Q: What does HSE06 give for Sn2Ge5Si in P3m1?
A: The calculated band gap E_g is 0.00 eV.

Q: What does PET-MAD-S 1.6 (machine-learned potential) give for ZrTiNb2Si2 in P4mm?
A: The V/N is 17.4 A^3/atom.

Q: What does HISS give for orthorhombic MgCu2GeTe2Se2 in No. 42?
A: The hole effective mass (harmonic mean over directions) is 0.316 m₀ and the energy relative to the composition-weighted average of MgCu2GeSe4 and MgCu2GeTe4 in their I-42m forms is 19.78 meV/atom.

Task: estimate the PBEsol result for tetragonal TaFeNi2 in No. 139.
Answer: DOS within ~0.4 eV of E_F 0.779 states/eV per atom, spin polarization P close to the Fermi level -49.12 %, ω_max(Γ) of the simulation cell 267.3 1/cm and max. atomic spin moment m_s 1.638 μB

Task: estimate the HSEsol result for tetragonal W2Mo2GeSi7 in No. 99.
Answer: DOS within ~0.4 eV of E_F 0.058 states/eV per atom

Task: estimate the r²SCAN+D3(BJ) result for tetragonal RbAgSi2 in No. 123.
Answer: formation enthalpy 0.59 eV per atom

Task: estimate the PBEsol result for monoclinic SrCaN4 in No. 5 (+2% uniaxial strain along [010], other dimensions held).
Answer: lowest optical phonon frequency at Γ (imaginary shown as negative) 142.9 1/cm

Task: estimate the PET-OMAD-S (machine-learned potential) result for ZnPb3S2Se2 in Pmm2.
Answer: V/N 25.0 A^3/atom

Q: What does WC give for tetragonal Cu2YGaS4 in No. 82 (on the lattice of Cu2InGaS4)?
A: The calculated E_g (direct) is 1.548 eV.

Task: estimate the r2SCAN result for hexagonal Ti3Co2Ir3 in No. 189.
Answer: mass per unit volume 12.73 g/cm3, average nearest-neighbor distance 2.507 Å, lattice constant a 6.590 Å, c-axis lattice parameter 2.907 Å and average Ir-site bond length (12 nearest neighbors) 2.742 Å

Q: What does PBEsol give for CuRh2Pt in I-4m2?
A: The Debye temperature (elastic) is 390.8 K.

Q: What does PET-MAD-S 1.6 (machine-learned potential) give for MoSi2-type Ti2Pd in I4/mmm (+1.5% biaxial strain in the (110) plane, other dimensions held)?
A: The total energy per atom referenced to zero strain is 6.418 meV/atom and the mean in-plane stress (negative in compression) is 4.163 GPa.

Q: What does PBEsol give for Mg2ZnCd3Se4Te2 in Cm?
A: The electron effective mass m* is 0.09 m₀.

Task: estimate the HSE06 result for orthorhombic NaBeN in No. 64.
Answer: calculated band gap E_g 2.44 eV

Q: What does HSE06 give for orthorhombic plumbic oxide (PbO2) in No. 62 (remark: doubtful)?
A: The calculated band gap E_g is 0.58 eV.
Measurements on PbO2 (β, P42/mnm) find an optical gap of 1.7 eV.

Q: What does LDA give for rhombohedral Ru5Al2 in No. 166 (on the lattice of Fe5Al2)?
A: The DOS within ~0.2 eV of E_F is 1.078 states/eV per atom, the spin polarization P close to the Fermi level is 7.08 % and the max. atomic spin moment m_s is 0.483 μB.

Q: What does optB88-vdW give for triclinic YIn2ScO6 in No. 1 (on the lattice of La2YScO6)?
A: The calculated E_g (direct) is 1.764 eV.

Task: estimate the r2SCAN result for orthorhombic AlInGa2As3Sb in No. 38 (+3% biaxial strain in the (001) plane).
Answer: lattice constant a 4.283 Å, unit cell dimension b 8.618 Å, c-axis lattice parameter 11.49 Å, mass per unit volume 4.915 g/cm3, average nearest-neighbor distance 2.558 Å and shortest center-to-vertex distance in the In coordination polyhedron 2.620 Å

Task: estimate the r2SCAN result for K3Sc3Te5Se in Cm.
Answer: mean electronic dielectric constant ε_∞ 6.839 and long-wavelength index of refraction (isotropic average) 2.615

Task: estimate the r²SCAN-L result for scheelite-type lutetium vanadate (-1.2% biaxial strain in the (110) plane).
Answer: V/N 11.3 A^3/atom
Experimentally, unstrained LuVO4 (I41/amd) has a volume of 12.80 Å³/atom (298 K, diffraction).

Q: What does HSE06 give for tetragonal LaPdAs in No. 109?
A: The DOS within ~0.2 eV of E_F is 0.262 states/eV per atom, the G_H is 37.67 GPa, the Young's modulus (Voigt–Reuss–Hill average) is 100.5 GPa, the C11 is 161.6 GPa, the C12 is 61.34 GPa and the C13 is 69.06 GPa.

Task: estimate the DD-r²SCANH+SOC result for Ba2TiPtO6 in Fm-3m.
Answer: calculated band gap E_g 2.41 eV

Q: What does BEEF-vdW give for trigonal Al6P5As in No. 156?
A: The calculated band gap E_g is 1.49 eV.

Q: What does rev-vdW-DF2 give for trigonal CoNiW2P4 in No. 164?
A: The formation enthalpy is -0.52 eV per atom.

Task: estimate the SCAN+rVV10 result for rhombohedral LiSnNO in No. 160.
Answer: V/N 13.0 A^3/atom

Q: What does BEEF-vdW give for Ba3PtO4 in I4/mmm (-0.5% biaxial strain in the (001) plane) (remark: without LO-TO splitting)?
A: The top zone-centre optical mode is 594 1/cm.

Task: estimate the PET-OMat-S (machine-learned potential) result for rhombohedral Pb4SnSTe4 in No. 166.
Answer: formation enthalpy -0.41 eV per atom

Q: What does r²SCAN+rVV10 give for orthorhombic InGaS2Se in No. 36?
A: The V/N is 23.3 A^3/atom.

Task: estimate the r²SCAN+rVV10 result for monoclinic Zn5S2SeTe2 in No. 12.
Answer: formation enthalpy -0.48 eV per atom

Q: What does RS-DDH give for CsAuMgTe2 in Cmme?
A: The calculated band gap E_g is 3.28 eV.

Task: estimate the PBEsol result for trigonal Pd9In2Sn in No. 164.
Answer: v_L (polycrystal) 4.583 km s⁻¹, shear sound speed (polycrystalline) 2.091 km s⁻¹ and Debye temperature (elastic) 280.6 K

Task: estimate the SOGGA result for monoclinic Pd4InGaAl4 in No. 12 (-3% uniaxial strain along [001]).
Answer: V/N 16.2 A^3/atom